K3LiPa2Se6 (C2/m) was studied in r²SCAN+rVV10, where its average volume per atom equals 29.2 Å3/atom.
Within r²SCAN+U, CaPuCl6 (R-3) is found to have an average volume per atom of 29.2 Å3/atom.
As1 Se2 (C2/m) was studied in r²SCAN+rVV10, where its average volume per atom equals 24.9 Å3/atom.
Within r²SCAN+rVV10, Ca1 Ce1 I4 (P2/m) is found to have an average volume per atom of 41.4 Å3/atom.
Au1 Ni1 S2 (P6$_{3}$/mmc) was studied in r2SCAN, where its average volume per atom equals 17.6 Å3/atom.
Ca4 I4 Si1 (C2/m) was studied in r²SCAN+rVV10, where its average volume per atom equals 34.7 Å3/atom.
Hf4C2S (R-3m) was studied in r2SCAN, where its average volume per atom equals 15.6 Å3/atom.
Cu1 K1 O4 P1 (Pbca) was studied in r²SCAN+U, where its average volume per atom equals 14.6 Å3/atom. Measurements on it find a volume of 14.68 Å³/atom (diffraction).
Within r2SCAN, ordered SrMg$_{0.25}$Zn$_{0.75}$ (Pmm2) is found to have an average volume per atom of 33.4 Å3/atom.
Within r2SCAN, Co1 Mo1 Ni6 (Amm2) is found to have an average volume per atom of 11.1 Å3/atom.
Within r²SCAN+rVV10, BiMnIn2S6 (P21/m) is found to have an average volume per atom of 24.3 Å3/atom.
Within r²SCAN+rVV10, In2 Se3 Si1 (P$\bar{1}$) is found to have an average volume per atom of 27.6 Å3/atom.
Ir1 Sb5 Y10 (Pmc2$_{1}$) was studied in r²SCAN+rVV10, where its average volume per atom equals 27.5 Å3/atom.
Within r2SCAN, Mg5 Pd1 (P4/mmm) is found to have an average volume per atom of 20.1 Å3/atom.
Within r²SCAN+rVV10, Ge1 Hg2 Se4 (I$\bar{4}$) is found to have an average volume per atom of 26.4 Å3/atom. As measured, it has a volume of 25.87 Å³/atom (150 K, diffraction).
Ac2 Cs2 S6 U1 (C2/m) was studied in r²SCAN+rVV10, where its average volume per atom equals 35.6 Å3/atom.